Y4LaIn3O12 [P-1]
functional: DFT (r2SCAN)
formation energy per atom: -3.0 eV/atom

tetragonal CrAl3 [I4/mmm], uniaxially strained by -2% along [001]
functional: DFT-PBEsol
remark: not the ground state
mean density of states in a window of roughly ±0.2 eV centred on E_F: 0.521 states/eV per atom
degree of spin polarisation around E_F: 20.68 %
maximum local spin moment: 2.056 Bohr magnetons
MAE (positive for easy axis): 0.008 meV/atom
magnetocrystalline anisotropy energy per unit volume (positive values favor an easy axis): 0.088 MJ/m³
orbital part of the moment on the most strongly magnetic element: -0.006 Bohr magnetons

monoclinic CrZr2NbN4 [C2/m]
functional: OFR2
mean density of states in a window of roughly ±0.2 eV centred on E_F: 0.403 states/eV per atom
degree of spin polarisation around E_F: 10.36 %
maximum local spin moment: 2.378 Bohr magnetons

tetragonal TiGeO4 [I-4m2]
functional: DFT (r2SCAN)
D_calc: 4.627 g/cm^3
average nearest-neighbor distance ⟨d_NN⟩: 1.897 Å
a-axis length: 3.709 Å
lattice constant c: 9.627 Å
avg. NN distance at the Ge site (6 neighbors): 1.894 Å

hexagonal GeBr2 [P63mc]
functional: DSH
theoretical band gap: 3.3 eV

tetragonal Ag2CoSiTe4 [I-42m], biaxial ε_∥ = +2.4%, (001) plane
functional: mBEEF
maximum local spin moment: 2.322 Bohr magnetons

tetragonal SnGe4SeTe4 [I4/mmm]
functional: PET-MAD-S 1.6 (machine-learned potential)
average volume per atom: 27 Å³ per atom

orthorhombic BeCd3SeTe3 [Amm2]
functional: hybrid DFT (HSE06)
theoretical band gap: 1.8 eV

β-O [R-3m]
functional: rVV10+SOC
maximum local spin moment: 0.809 Bohr magnetons
largest magnitude of the atomic orbital moment μ_L: 0.000 Bohr magnetons
ΔE relative to C2/m: 8.07 meV/atom

tetragonal Pd2Pt2Al [I4/mmm], uniaxially strained by +1% along [100]
functional: MACE-MPA-0 (machine-learned potential)
average volume per atom: 15 Å³ per atom

trigonal TiSn2S2Se4 [P3m1], at a pressure of 3 GPa
functional: hybrid DFT (HSE06)
theoretical minimum direct band gap: 0.892 eV
median ħω of optical transitions: 4.183 eV

PbFI, ultrathin sheet, uniaxially strained in-plane by -1%, normal to a shortest lattice vector
functional: DFT-PBEsol
lowest ω_opt(Γ) (< 0 if imaginary): 38.16 cm-1

In2Se5 [Cc], -1% uniaxial strain along [100]
functional: r²SCAN+D3(BJ)
average volume per atom: 28 Å³ per atom

Se [Cmme]
functional: optB88-vdW
average volume per atom: 31 Å³ per atom
observed: Se (P21/c): volume = 29.25 Å³/atom (150 K, diffraction)

orthorhombic Cu2NiSnS4 [Fmm2]
functional: DFT-PBEsol
mean density of states in a window of roughly ±0.4 eV centred on E_F: 0.627 states/eV per atom

Al4Se3S [P3m1]
functional: PET-OMat-S+D3(BJ) (machine-learned potential)
formation energy per atom: -0.7 eV/atom

monoclinic SrSn2 [C2/m]
functional: PET-OMAD-S (machine-learned potential)
θ_D from elastic constants: 175.1 K

triclinic C14H14N4O6 [P-1], uniaxially strained by -1.2% along [010]
functional: rVV10
m_e*: 4.03 m₀

orthorhombic PbSnSe2 [Amm2]
functional: MN15
theoretical band gap: 2.1 eV

monoclinic Ge2PbSe2Te2 [C2/m]
functional: rev-vdW-DF2
remark: doubtful
lattice constant c: 10.49 Å

tetragonal La3Mg4Lu [P4/mmm], biaxial ε_∥ = +0.75%, (001) plane
functional: MACE-MPA-0 (machine-learned potential)
strain-induced change in total energy: 0.476 meV/atom
⟨σ_∥⟩ (tension positive): 0.346 GPa

tetragonal Ti2CrIr2NiGa2 [P-4m2]
functional: DFT-PBEsol
a-axis length: 4.237 Å
lattice constant c: 5.992 Å
D_calc: 11.28 g/cm^3
average nearest-neighbor distance ⟨d_NN⟩: 2.587 Å

MnPdO4 [C2/m]
functional: HSE06+D3(BJ)
remark: doubtful: it includes the strain energy of another functional's geometry
formation energy per atom: -0.9 eV/atom

rhombohedral Ni2CrAl3O8 [R-3m]
functional: DFT-PBEsol
theoretical band gap: 0.0 eV

tetragonal CaCo2Ge2 [I4/mmm]
functional: r²SCAN+rVV10
mean density of states in a window of roughly ±0.2 eV centred on E_F: 0.364 states/eV per atom

tetragonal Cu4Fe3Ni [P-4m2]
functional: OFR2
mean density of states in a window of roughly ±0.2 eV centred on E_F: 0.579 states/eV per atom
degree of spin polarisation around E_F: -43.86 %
maximum local spin moment: 2.720 Bohr magnetons

VTe2 [R3m], at 1.5 GPa
functional: rev-vdW-DF2
(V − V_0)/V_0: -3.562 %

NbS3-I [P-1], biaxial ε_∥ = -1.6%, (001) plane
functional: r²SCAN+D3(BJ)
strain-induced change in total energy: 5.835 meV/atom
⟨σ_∥⟩ (tension positive): -2.981 GPa

rhombohedral YIn3B4O12 [R32], at a pressure of 16 GPa
functional: DFT-PBEsol
m_e*: 0.51 m₀

monoclinic In2Ga2ZnCuO8 [Pm], uniaxially strained by -2% along [010]
functional: DFT-PBEsol
mean density of states in a window of roughly ±0.4 eV centred on E_F: 0.176 states/eV per atom
degree of spin polarisation around E_F: -78.38 %
maximum local spin moment: 0.610 Bohr magnetons
strain-induced change in total energy: 1.928 meV/atom
tension-positive uniaxial stress: -2.515 GPa

tetragonal NbCoSe2 [P-4m2], biaxial ε_∥ = +3.6%, (001) plane
functional: DFT (LDA)
orbital part of the moment on the most strongly magnetic element: 0.017 Bohr magnetons
strain-induced change in total energy: 23.64 meV/atom
⟨σ_∥⟩ (tension positive): 4.904 GPa

H5PCl2 [Imm2]
functional: HSE06+D3(BJ)
remark: doubtful
hole eff. mass (directional harmonic avg.): 8.212 m₀